DFT results

| Compound | Space group | System | Functional | Remark | Result | lab value |
|---|---|---|---|---|---|---|
| orthorhombic-I hafnium(IV) oxide | - | - | PBE | doubtful: it includes the strain energy of another functional's geometry | relative total energy (Pca21 phase taken as zero) -18.01 meV/atom | - |
| Cd2ZnCl6 | - | sheet, +2.4% biaxial strain in its plane | LDA | - | average nearest-neighbor distance 2.480 Å; z_max − z_min of the atomic positions 2.710 Å; shortest bond length from Cl to its first coordination sphere 2.444 Å; distance from Cl to its farthest first-shell neighbor 2.604 Å | - |
| Au2Sc | Fd-3m | - | PBEsol | without LO-TO splitting | highest Γ-point phonon frequency 240 cm⁻¹ | - |
| Al2GaInO6 | R3 | -0.8% axial strain in the [0001] direction | HSE06@PBE | - | computed smallest direct gap 4.774 eV | - |
| Ga3InO6 | Cm | (001) plane strained biaxially by +1.5%, remaining dimensions unchanged | HSE06@PBE | - | computed smallest direct gap 3.034 eV | In0.5Ga1.5O3 (alloy, monoclinic beta-Ga2O3 type (dominant), C2/m): band gap 4.55 eV (film) |
| rock salt caesium fluoride | - | under an applied pressure of 4 GPa | AM05 | - | computed band gap 5.61 eV | CsF (Fm-3m) at ambient pressure: band gap 10.0 eV |
| fluorite-type chromium(II) hydride | - | - | PBE | not the ground state | K0 172 GPa | - |
| ReMo2WS8 | Pmm2 | +1.2% axial strain in the [010] direction | r2SCAN | - | electronic DOS in a window of about ±0.4 eV centered on the Fermi energy 0.224 states/eV per atom | - |
| CrTaP8 | C2 | (001)-plane biaxial strain: +2% | r2SCAN | - | electronic DOS in a window of about ±0.2 eV centered on the Fermi energy 0.247 states/eV per atom | - |
| HfZnO3 | R3c | - | PBE | - | harmonic mean of the directional hole effective masses 2.298 m0 | - |
| Cd2SbBr | R-3m | - | PBE | - | ΔEf -0.26 eV atom⁻¹ | - |
| CuAuCs2O2 | C2/m | - | PBE | - | average electron effective mass 1.25 m0 | - |